Relaxed structures from a DFT study of cubic SrTiO3 (Pm-3m) with Ge on 12.5% of the Ti sites (2.1×10²¹ cm⁻³); periodic array of neutral dopants, at the undoped r2SCAN lattice

They can include metastable forms, forms that only their symmetry keeps from distorting, and reference structures, such as a clean host or a free molecule. Many lattices were held, and may come from another functional.

A doped cell (GeSr8Ti7O24), relaxed in r2SCAN on the undoped crystal's lattice:
{"group": "Pm-3m", "cell": {"a": 7.813}, "sites": [["Ge", "1a", 0, 0, 0], ["O", "6e", 0, 0, 0.2454], ["O", "6f", 0.2497, 0.5, 0.5], ["O", "12h", 0, 0.2495, 0.5], ["Sr", "8g", 0.2489, 0.2489, 0.2489], ["Ti", "1b", 0.5, 0.5, 0.5], ["Ti", "3c", 0, 0.5, 0.5], ["Ti", "3d", 0, 0, 0.5]]}
